Computed values

Ge3Si2Sn (I-4m2), neutral tin antisite on the germanium site (next to 2 Si and 2 Sn), +1% biaxial strain in the (001) plane, 54-atom supercell; HSE06; calculated widest gap near the Fermi level: 0.796 eV; calculated gap between filled and empty levels: 0.796 eV
Si2SnGe (P31m); r2SCAN; shear modulus (Hill average): 50.64 GPa; Young's modulus (Hill average): 123.3 GPa; elastic constant C11: 149.2 GPa; elastic constant C12: 40.91 GPa; elastic constant C13: 26.20 GPa; elastic constant C33: 170.8 GPa
(10-10) Pb4S3Se surface (R-3m), 6.2 Å slab; PBE; electron affinity: 4.29 eV
pyrite-type CuSe2; PBEsol; lattice constant a: 6.038 Å; density: 6.684 g/cm³; mean distance to the nearest neighbour: 2.415 Å; shortest distance between two atoms: 2.359 Å [measured: a = 6.116 Å (krutaite)]
MgO2Zn (P3m1), iron substituting for zinc, substituted fraction x = 1/9; PBEsol; substitution energy: 1.58 eV
cotunnite (Cl2Pb) (Pnma); PBE; calculated band gap: 3.86 eV [measured: band gap 4.86 eV (probably a direct gap, at an unstated temperature, from optical spectra, on microcrystals embedded in NaCl)]
AgCsF3 perovskite (I4/mcm), chlorine substituting for fluorine (6-fold site), 16.7% Cl substitution; PBE+D3; density of states within about 0.4 eV of the Fermi level: 0.180 states/eV per atom
Zr2Ta3 (R-3m), (0001) surface, 14.6 Å film; RPBE; calculated band gap: 0.00 eV
MnRh, (110)-oriented slab, ca. 8 Å thick; revPBE; density of states within about 0.2 eV of the Fermi level: 1.019 states/eV per atom; spin polarisation near the Fermi level: 39.97 %; largest spin moment on one atom: 3.694 μB
(001) NaCl-type AlAs surface, 10.5 Å slab; MS2; work function: 4.88 eV
ZrMo2O8 (P-3m1), sheet, 3 layers; PBE+D3(BJ); ionization potential: 8.83 eV
Ga4In2S5Se (Cm), atomically thin sheet, 1 layer thick; PBE+D3(BJ) (remark: doubtful); electron affinity: 4.22 eV